Computed values

Task: estimate the r2SCAN meta-GGA result for hexagonal Cu3Sn in #194.
Answer: a 5.522 Å and unit cell dimension c 4.255 Å

Q: What does DFT (PBEsol) give for monoclinic Bi3AsTe3 in #11?
A: The a is 8.647 Å, the unit cell dimension b is 4.313 Å, the unit cell dimension c is 12.24 Å, the density ρ is 7.894 g/cc, the average nearest-neighbor distance is 2.962 Å and the lattice angle β of the conventional cell is 90.34 deg.

Task: estimate the r2SCAN meta-GGA result for Sb at the Te position (site 1 of 4) in rhombohedral Cd4ZnSTe4 in #160 (1 of 16 replaced).
Answer: a 4.456 Å, unit cell dimension c 55.33 Å, mean distance between the dopant and its 4 nearest neighbours 2.758 Å and lattice volume change on a per-atom basis -0.301 %

Q: What does r2SCAN meta-GGA give for Ti substituting for In (site 1 of 4) in In4Al3PAs6 in R3m (1 in 12)?
A: The a is 4.148 Å, the unit cell dimension c is 71.66 Å, the mean distance between the dopant and its 4 nearest neighbours is 2.502 Å and the lattice volume change on a per-atom basis is -0.611 %.

Q: What does r2SCAN meta-GGA give for Mn substituting for Ti in Ruddlesden–Popper Sr3Ti2O7 in I4/mmm (1 in 8)?
A: The a is 3.888 Å, the unit cell dimension c is 20.31 Å, the mean distance between the dopant and its 6 nearest neighbours is 1.914 Å and the lattice volume change on a per-atom basis is -0.890 %.

In experiments on LaNiO3 (R-3c), a = 3.84 Å (pseudocubic perovskite) and the density is 7.219 g/cm³ (rhombohedral).
Q: What does r2SCAN meta-GGA give for rhombohedral LaNiO3?
A: The a is 5.425 Å, the unit cell dimension c is 13.08 Å, the density ρ is 7.337 g/cc, the average nearest-neighbor distance is 2.034 Å and the shortest interatomic distance is 1.923 Å.

Q: What does r2SCAN meta-GGA give for hexagonal Y6Ga2Al in #189?
A: The a is 7.943 Å, the unit cell dimension c is 4.434 Å, the density ρ is 4.797 g/cc, the average nearest-neighbor distance is 3.052 Å and the shortest interatomic distance is 2.943 Å.

Experiment gives SiS2 (Ibam) a = 5.564 Å (structure determination, on the paper's own axes).
Q: What does HSE06+D3 give for orthorhombic SiS2?
A: The a is 5.559 Å, the unit cell dimension b is 10.20 Å and the unit cell dimension c is 5.534 Å.

When ZrSi2 (Cmcm) is measured, a = 3.697, b = 14.74, c = 3.666 Å (powder, Debye-Scherrer X-ray diffraction, on the paper's own axes).
Task: estimate the r2SCAN meta-GGA result for C49 ZrSi2.
Answer: a 3.688 Å, unit cell dimension b 14.86 Å and unit cell dimension c 3.666 Å

Q: What does r2SCAN meta-GGA give for orthorhombic Cd4ZnS4Te in #44?
A: The a is 4.184 Å, the unit cell dimension b is 4.185 Å and the unit cell dimension c is 29.52 Å.

Task: estimate the r2SCAN meta-GGA result for Ga substituting for Nb in AlB2-type NbB2 in P6/mmm (12.5% Ga).
Answer: a 3.071 Å, unit cell dimension c 3.392 Å, mean distance between the dopant and its 12 nearest neighbours 2.452 Å and lattice volume change on a per-atom basis 0.071 %

Task: estimate the r2SCAN meta-GGA result for Cd at the In position (site 1 of 2) in trigonal InBP2 in #156 (1 of 8 replaced).
Answer: a 3.612 Å, unit cell dimension c 12.72 Å, mean distance between the dopant and its 4 nearest neighbours 2.454 Å and lattice volume change on a per-atom basis -1.231 %

Task: estimate the r2SCAN meta-GGA result for Se at the Sb position (site 1 of 4) in monoclinic In3AlAs2Sb2 in #8 (1 of 8 replaced).
Answer: a 28.77 Å, unit cell dimension b 4.419 Å, unit cell dimension c 7.636 Å, mean distance between the dopant and its 4 nearest neighbours 2.751 Å and lattice volume change on a per-atom basis -0.110 %

Task: estimate the DFT (PBEsol) result for cubic NbMnRuIr in #216.
Answer: a 6.163 Å, density ρ 12.52 g/cc, average nearest-neighbor distance 2.669 Å and shortest interatomic distance 2.669 Å

Q: What does r2SCAN meta-GGA give for Ir substituting for Si (site 3 of 4) in 8H-SiC in P63mc (4.17% Ir)?
A: The a is 3.091 Å, the unit cell dimension c is 20.20 Å, the mean distance between the dopant and its 4 nearest neighbours is 2.022 Å and the lattice volume change on a per-atom basis is 1.203 %.

Task: estimate the r2SCAN meta-GGA result for orthorhombic ZnGaNO in #26.
Answer: a 3.208 Å, unit cell dimension b 5.606 Å and unit cell dimension c 5.211 Å